{"compound": "CoAlO3", "space_group": "No. 161", "method": "TASK", "calculated band gap Eg [eV]": 1.52}
{"compound": "ScAlGe3O9", "space_group": "P-1", "method": "DFT (r2SCAN)", "ion-clamped dielectric constant (r²SCAN)": 3.92}
{"compound": "trititanium tetranitride (Ti3N4)", "space_group": "No. 164", "method": "DFT (r2SCAN)", "bulk elastic modulus [GPa]": 279, "lab value": "Ti3N4 (I-43d): bulk modulus 290 GPa (X-ray P-V equation of state in a diamond anvil cell)"}
{"compound": "L21 Co2FeGe", "method": "DFT (r2SCAN)", "magnetic moment [μB per atom]": 1.50, "lab value": "net moment 1.44 μB/atom"}
{"compound": "Mn3MoO6", "space_group": "No. 148", "method": "r2SCAN+U", "ρ [g/cc]": 5.03, "decomposition energy ΔEd (compound minus competing phases) [meV atom⁻¹]": 63}
{"compound": "RbZr4O2N3", "space_group": "R3m", "method": "DFT (r2SCAN)", "bulk elastic modulus [GPa]": 175}
{"compound": "Ba4Sr3Y5Al3SiO18N2", "space_group": "No. 6", "method": "DFT (r2SCAN)", "average volume per atom [Å³/atom]": 13.9}
{"compound": "Cu3O4", "space_group": "No. 12", "system": "(130)-oriented surface", "method": "r2SCAN+U+rVV10", "surface energy per unit area [J/m2]": 0.56}
{"compound": "InBrCl2", "space_group": "No. 136", "method": "r2SCAN+rVV10", "vertical energy gap from the conduction band edge to the next band up [eV]": 0.55, "smallest energy separation to the next band among states near the valence band maximum [eV]": 0.12, "minimum eigenvalue of the hole effective-mass tensor [mₑ]": 1.46, "hole effective mass in the heaviest direction [mₑ]": 2.20, "splitting between the spin-up and spin-down valence band maxima [eV]": 0.00, "vertical energy spacing from the valence band edge to the next band below [eV]": 0.26}
{"compound": "Fe2MnGe", "space_group": "P21/m", "method": "DFT (r2SCAN)", "largest local moment [μB]": 3.32, "saturation magnetization [T]": 1.95, "absolute value of the spin polarization at EF [%]": 24, "FM stabilisation energy against the most favourable competing order [meV per magnetic atom]": 41, "lab value": "Fe2MnGe (alloy, P63/mmc): saturation moment per atom 1.275 μB (10 K, SQUID magnetometry up to 5 T)"}
{"compound": "Ni6Sn2C", "space_group": "No. 225", "method": "DFT (PBEsol)", "bulk elastic modulus [GPa]": 185}
{"compound": "KSr2YPtZn3", "space_group": "No. 8", "method": "r2SCAN+rVV10", "average volume per atom [Å³/atom]": 32.6}
{"compound": "CsRaBiTeO6", "space_group": "No. 131", "method": "DFT (r2SCAN)", "bulk elastic modulus [GPa]": 122}
{"compound": "CuBeTe2", "space_group": "No. 160", "method": "optB86b-vdW", "heat of formation [eV atom⁻¹]": -0.16}
{"compound": "HfTi2Fe6Si3", "space_group": "No. 71", "system": "(132)-oriented surface", "method": "r2SCAN+rVV10", "semilocal IP [eV]": 4.45, "depth of the conduction band minimum below the vacuum level in semilocal DFT [eV]": 3.69}
{"compound": "LiHfAl2", "space_group": "No. 225", "method": "DFT (PBEsol)", "shear modulus μ [GPa]": 20, "Young modulus [GPa]": 54}
{"compound": "CaAl3", "space_group": "No. 194", "method": "DFT (r2SCAN)", "average volume per atom [Å³/atom]": 20.3}
{"compound": "Sc7CrO12", "space_group": "No. 15", "system": "(111)-oriented surface", "method": "DFT (r2SCAN)", "surface energy per unit area [J/m2]": 1.18}
{"compound": "HfPo2", "space_group": "No. 164", "method": "r2SCAN+D4", "bulk elastic modulus [GPa]": 23}
{"compound": "Cu4Mg7PtAl4Se16", "space_group": "No. 81", "method": "DFT (r2SCAN)", "magnetic moment [μB per atom]": 0.00}
{"compound": "ThHf5N8", "space_group": "No. 212", "method": "DFT (r2SCAN)", "ρ [g/cc]": 10.42, "decomposition energy ΔEd (compound minus competing phases) [meV atom⁻¹]": 122, "cohesive energy per atom [eV atom⁻¹]": 7.20}
{"compound": "NaTaB3", "space_group": "No. 166", "method": "r2SCAN+rVV10", "heat of formation [eV atom⁻¹]": -0.45}
{"compound": "ScZr2Ta3C6", "space_group": "No. 12", "method": "DFT (r2SCAN)", "ρ [g/cc]": 9.81, "decomposition energy ΔEd (compound minus competing phases) [meV atom⁻¹]": -7, "cohesive energy per atom [eV atom⁻¹]": 7.95, "DOS at the Fermi level [per eV per atom]": 0.23}
{"compound": "PbMg4Zn14Sn3Te2O32", "space_group": "No. 5", "method": "DFT (r2SCAN)", "ρ [g/cc]": 6.09, "decomposition energy ΔEd (compound minus competing phases) [meV atom⁻¹]": 17, "cohesive energy per atom [eV atom⁻¹]": 4.19}
{"compound": "SrIr2O6", "space_group": "No. 162", "system": "(10-12)-oriented surface", "method": "DFT (r2SCAN)", "remark": "may be polar", "surface energy per unit area [J/m2]": 0.95}
{"compound": "Li4TeO5", "space_group": "P-1", "method": "hybrid DFT (HSE06)", "magnetic moment [μB per atom]": 0.00}
{"compound": "NaCdBr3", "space_group": "No. 148", "method": "hybrid DFT (HSE06)", "calculated minimum direct band gap [eV]": 4.20, "ρ [g/cc]": 4.18}
{"compound": "Ti2TaC2Bi", "space_group": "No. 194", "method": "DFT (r2SCAN)", "bulk elastic modulus [GPa]": 160}
{"compound": "Cu4SiTe4", "space_group": "No. 62", "method": "DFT (r2SCAN)", "ρ [g/cc]": 6.09, "decomposition energy ΔEd (compound minus competing phases) [meV atom⁻¹]": 81, "cohesive energy per atom [eV atom⁻¹]": 3.30}
{"compound": "Cs11La13N2Se3S20", "space_group": "No. 6", "method": "DFT (r2SCAN)", "bulk elastic modulus [GPa]": 36}
{"compound": "Ba9(AsO5)(AsO4)5", "space_group": "No. 1", "method": "r2SCAN+rVV10", "bulk elastic modulus [GPa]": 79}
{"compound": "Be9C3N2", "space_group": "No. 71", "method": "hybrid DFT (HSE06)", "calculated minimum direct band gap [eV]": 2.61}